Computed values

Crystal  Symmetry  Case  expt.  Method  Remark  Result
VN  P4/nmm  -  -  rSCAN  -  density of states at the Fermi level 0.691 states/eV per atom; mean Fermi velocity 4.847 10⁵ m/s; energy relative to the rocksalt structure -18.13 meV/atom
HfZrC2  R-3m  +1% biaxial strain in the (0001) plane  -  PET-MAD-S 1.6 (machine-learned potential)  -  volume 13.0 Å³ per atom
SnGe  P63/mmc  -  -  PBEsol  doubtful: it relaxed to a cell whose proportions differ from the given one's by over 8%  volume 23.6 Å³ per atom
Nb2AsP  Imm2  -  -  PET-MAD-S 1.6 (machine-learned potential)  without LO-TO splitting  highest zone-center phonon frequency 346 cm⁻¹
TiCoNi2Si4  Pm  -  -  PET-OMat-S (machine-learned potential)  -  shear modulus (Hill average) 48.47 GPa; Young's modulus (Hill average) 130.7 GPa; Poisson's ratio (Hill average) 0.348; longitudinal speed of sound in a polycrystal 6.191 km/s; transverse speed of sound in a polycrystal 2.986 km/s; elastic Debye temperature 426.6 K
V6GaGe  Pm-3  -  -  PBEsol  -  calculated band gap 0.00 eV
Na3V2SbO6  C2/m  -  -  PBE+U  -  largest spin moment on one atom 2.620 μB
Cd3ZnS4  Cm  +1.2% uniaxial strain along [100]  -  HSE06@PBE  -  calculated band gap 2.18 eV
TiO2  P3121  on the lattice of GeO2  unstrained TiO2 (P42/mnm): electronic permittivity 6.34 (average over crystal directions); unstrained TiO2 (phase not stated): refractive index 2.9 (at 488 nm, 298 K); unstrained TiO2 (rutile, P42/mnm): size of the birefringence 0.287 (mean value)  LDA  -  lowest optical phonon at the zone centre (negative if imaginary) 117.0 cm⁻¹; mean electronic relative permittivity 4.676; long-wavelength refractive index (mean over directions) 2.162; birefringence (extraordinary less ordinary index) 0.110
BeZnSe2  P3m1  -  -  HSE06@PBE  -  calculated smallest direct gap 3.134 eV
Ti3AlN4  P3m1  -  -  PET-OMAD-S (machine-learned potential)  -  bulk modulus 202 GPa
Pb2SnZrO6  P4/mmm  -  -  PBEsol  -  volume 13.9 Å³ per atom
Cd3ZnSe4  P3m1  -  -  revTPSS  -  calculated smallest direct gap 0.873 eV
WRu2Co3  P3m1  -  -  PBEsol  -  density 12.58 g/cm³; mean distance to the nearest neighbour 2.500 Å; lattice constant a 2.650 Å; lattice constant c 12.21 Å; mean distance from the W site to its 12 nearest neighbours 2.651 Å
La4CoIn  F-43m  -  -  PBE  -  largest spin moment on one atom 0.000 μB
RbCeOSe  Pmm2  +2.4% biaxial strain in the (001) plane  -  SevenNet-l3i5 (machine-learned potential)  -  volume 34.2 Å³ per atom